Simulation summary

compound	symmetry	system	method	remark	result	measured
Ni7CuGeSi3	Pm	-	r²SCAN	-	elastic shear modulus 61 GPa; modulus of elasticity in tension 167 GPa	-
Pt4Ag3Au5	P-62m	-	r²SCAN	-	mass density 17.39 g/cm³; E_compound − E_competing phases 48 meV per atom; cohesive energy (E_coh) 4.04 eV per atom; electronic density of states at the Fermi level N(E_F) 0.39 per eV per atom	-
CuIn4Nb5O20	P-1	-	r²SCAN	the magnetic order is undecided	site magnetic moment (max.) 0.05 μ_B; magnetization 0.00 T	-
BeCd7Si8As12P4	P1	-	B3LYP	-	ΔH_f -0.20 eV per atom	-
LaNi7Pt48Zn7Al	F-43m	-	r²SCAN	-	mass density 18.15 g/cm³; E_compound − E_competing phases 54 meV per atom; cohesive energy (E_coh) 5.32 eV per atom; electronic density of states at the Fermi level N(E_F) 0.93 per eV per atom	-
Ba3CuScZrO7	P4/nmm	-	r²SCAN	-	ΔH_f -3.10 eV per atom	-
GeO2	Pa-3	Ga on Ge's site	r2SCAN, against HSE06's band edges	-	acceptor transition level of the dopant relative to the valence-band maximum 0.92 eV; depth of the deepest CTL from the closest band edge 0.92 eV	-
β-cadmium monouranate	-	-	r2SCANh	-	magnetic moment per atom 0.00 μB per atom	-
KSnAs	P-3m1	-	r2SCAN+rVV10	-	cell volume per atom 31.1 Å³/atom	KSnAs (P63mc): volume 31.21 Å³/atom (diffraction)
AcTaO4	P2/c	-	r2SCAN+rVV10	-	magnetic moment per atom 0.00 μB per atom	-
CuInGeSe4	I-4	(100) slab	the study of adsorption in HSE06+D4 (starting from r2SCAN+rVV10's structures)	-	ΔE_H* (HSE06+D4) 0.50 eV	-
BeGa2GeAs4	I-42m	-	G0W0 with spin-orbit coupling	-	computed band gap E_g 1.46 eV	-